Simulation summary

When LiMnPO4 (space group Pnma) is calculated with PW91, the formation energy from the elements is -2.22 eV per atom.

We ran PBE on hexagonal TiCrAlC (space group #186) and found that its volume per atom is 12.4 A^3/atom.

We ran PBEsol on Pt6TiSi2 (space group P-62m) and found that its electronic DOS in a window of about ±0.2 eV centered on the Fermi energy is 0.257 states/eV per atom.

We ran rev-vdW-DF2 on a freestanding sheet of WMoSeTe3 (remark: doubtful) and found that its conduction band minimum below the vacuum level is 3.60 eV.

We ran SCAN on tetragonal chromous oxide (space group #131) (-0.8% (001) biaxial strain) and found that its volume per atom is 11.4 A^3/atom.

When L21 Co2MnSi is calculated with LDA, the lowest q = 0 optical phonon frequency ν_opt (minus sign if imaginary) is 267.6 cm⁻¹.

We ran r2SCAN on trigonal strontium cerium oxide (space group #156) and found that its harmonic average of the effective mass of holes over crystal directions is 2.826 m_0, its Voigt–Reuss–Hill shear modulus is 33.21 GPa, its modulus of elasticity (Hill average) is 90.61 GPa, its elastic constant C11 is 188.2 GPa and its elastic constant C12 is 132.9 GPa.

When orthorhombic lead(II) carbonate (space group #62) is calculated with PBEsol, the theoretical lowest direct bandgap is 3.166 eV. As measured, PbCO3 (Pnma) has a band gap of 4.4 eV.

When a freestanding sheet of ZnHgBr4 (in-plane strain: +2.4%, biaxial) is calculated with PET-MAD-S 1.6 (machine-learned potential) (remark: without LO-TO splitting), the ω_max(Γ) is 171 cm⁻¹.

We ran SevenNet-0 (machine-learned potential) on trigonal GeSi4C4Sn (space group #156) (remark: without LO-TO splitting) and found that its ω_max(Γ) is 827 cm⁻¹.

When β-indium(II) selenide (space group #194) (-0.8% (0001) biaxial strain) is calculated with PBE+D3(BJ), the lattice parameter a is 4.001 Å, the lattice parameter c is 16.86 Å, the density is 5.508 g/cm3, the mean nearest-neighbour (NN) spacing is 2.654 Å, the shortest Se–X distance (X in the first shell) is 2.654 Å and the longest Se–neighbour distance in the first coordination sphere is 2.654 Å. Experimentally, unstrained InSe (P63/mmc) has a = 4.005, c = 16.64 Å. Experimentally, unstrained InSe (hexagonal, P63/mmc) has a density of 5.55 g/cm³.

When cubic LaAuCdCu (space group #216) (pressure: 4 GPa) is calculated with SevenNet-l3i5 (machine-learned potential), the volume per atom is 21.1 A^3/atom.

We ran PBE on tetragonal GeIn2S2Te2 (space group #119) (remark: doubtful) and found that its electronic DOS in a window of about ±0.2 eV centered on the Fermi energy is 0.262 states/eV per atom.

When monoclinic Sn5HfCr4O15 (space group #8) is calculated with r2SCAN, the maximum site-projected spin moment is 2.830 μ_B.

When Ho2Ni12P7 (space group P-6) is calculated with PBE, the lattice parameter a is 9.016 Å and the lattice parameter c is 3.678 Å. As measured, it has a = 9.063, c = 3.673 Å (Zr2Fe12P7 type).

When monoclinic diyttrium trichloride (space group #12) (+2.4% (001) biaxial strain) is calculated with PBE, the theoretical lowest direct bandgap is 0.853 eV. Measurements on Y2Cl3 (C2/m) find an optical gap of 1.14 eV (at room temperature, from optical reflectance, on a pressed powder).

We ran PBE on tetragonal Sr2SnNbO6 (space group #123) and found that its formation energy from the elements is -2.44 eV per atom.

When a freestanding sheet of Pb3GeSSe2Te (+0.75% uniaxial strain along the shortest lattice vector) is calculated with HSEsol, the theoretical electronic band gap is 1.47 eV.

We ran PBEsol on cubic LiGaF4 (space group #215) and found that its volume per atom is 12.6 A^3/atom.

We ran PBE+D3(BJ) on cotunnite-type calcium dihydride (-0.8% (010) biaxial strain) and found that its E(ε) − E(0) is 0.482 meV atom⁻¹ and its mean biaxial stress (tension positive) is -0.857 GPa.

We ran PET-OMAD-S (machine-learned potential) on m-hafnium(IV) oxide (+3.6% shear, axes [001] and [010]) and found that its E(ε) − E(0) is 4.601 meV atom⁻¹ and its tangential stress is 3.594 GPa.

We ran PBE on orthorhombic KBiTi2O6 (space group #38) and found that its volume per atom is 12.8 A^3/atom.

We ran MACE-MPA-0 (machine-learned potential) on monoclinic InAl3O6 (space group #12) and found that its formation energy from the elements is -2.71 eV per atom.

When trigonal RuCo (space group #156) (+2% (0001) biaxial strain) is calculated with PBEsol, the relative change in the (0001) interplanar spacing is -1.289 %.